First-principles data

We ran GFN1-xTB (tight binding) on monoclinic GeSi2N4 in Pm, no. 6 and found that its calculated bandgap energy is 3.96 eV.

We ran DFT (PBE) on Zr2Nb2Si3Ge in Pm and found that its calculated bandgap energy is 0.00 eV.

When orthorhombic KAgAlF5 in Pmmm, no. 47 (under +1.12% shear between [001] and [100]) is calculated with r²SCANh, the calculated bandgap energy is 4.79 eV.

When monoclinic cobalt diantimonide in P21/c, no. 14 (+1.2% uniaxial deformation along [100]) is calculated with DFT-LDA, the calculated bandgap energy is 0.00 eV. Measurements on unstrained CoSb2 (P21/c) find a band gap of 0.17 eV (thermal gap).

When 2H-WS2 in P63/mmc is calculated with GW (G₀W₀@PBE), the calculated bandgap energy is 1.47 eV. When WS2 (P63/mmc) is measured, the band gap is 1.4 eV (layered van der Waals crystal, 300 K, ionic liquid-gated ambipolar transistor transfer curves).

When L12 Pd3Au in Pm-3m (+1% biaxial strain in the (110) plane) is calculated with RPBE, the calculated bandgap energy is 0.00 eV.

When 2H-tin disulfide in P-3m1, no. 164 (+0.5% biaxial strain parallel to (0001)) is calculated with vdW-DF-cx, the calculated bandgap energy is 0.84 eV. In experiments on unstrained SnS2 (berndtite, P-3m1), the band gap is 2.1 eV.

When orthorhombic ordered Ba0.5Sr0.5TiO3 in Pmm2, no. 25 (+1.6% uniaxial deformation along [001]) is calculated with HSE06 hybrid DFT, the calculated bandgap energy is 3.55 eV. In the lab, Ba0.5Sr0.5TiO3 (alloy, Pm-3m) shows an optical gap of 3.2 eV (film, spin-coated at 8000 rpm on Si, annealed at 850 C, Tauc plot from reflectance).

When monoclinic ordered Ge1.5Si1.5N4 in Cc, no. 9 is calculated with DFT (PBEsol), the calculated bandgap energy is 3.26 eV.

When trigonal Sn2Si6C7Ge in P3m1, no. 156 (-3% biaxial strain parallel to (0001), zero out-of-plane strain) is calculated with DFT (PBEsol), the calculated bandgap energy is 0.00 eV.

We ran GW (G₀W₀@PBE) on trigonal TlAlPAs in P3m1, no. 156 and found that its calculated bandgap energy is 0.62 eV.

When Hg2CdTe3 in C2 (+2.4% biaxial strain in the (001) plane, other dimensions held) is calculated with HSE06@PBE, the calculated bandgap energy is 1.27 eV.

We ran DFT-LDA on orthorhombic ordered CuIn0.5Ga0.5O2 in Pmma, no. 51 (+4.5% [001] uniaxial strain, lateral dimensions fixed) and found that its calculated bandgap energy is 0.00 eV.

When tetragonal Nb2MoRu9 in P4/mmm, no. 123 is calculated with DFT-LDA, the calculated bandgap energy is 0.00 eV.

When rhombohedral Li2GeMoO6 in R-3, no. 148 (under +1.5% shear between [11-20] and [1-100]) is calculated with HSE06@PBE, the calculated bandgap energy is 4.00 eV.

We ran DFT (PBE) on monoclinic RuNi3Ge2Si2 in Pm, no. 6 (-1% biaxial strain parallel to (001)) and found that its calculated bandgap energy is 0.00 eV.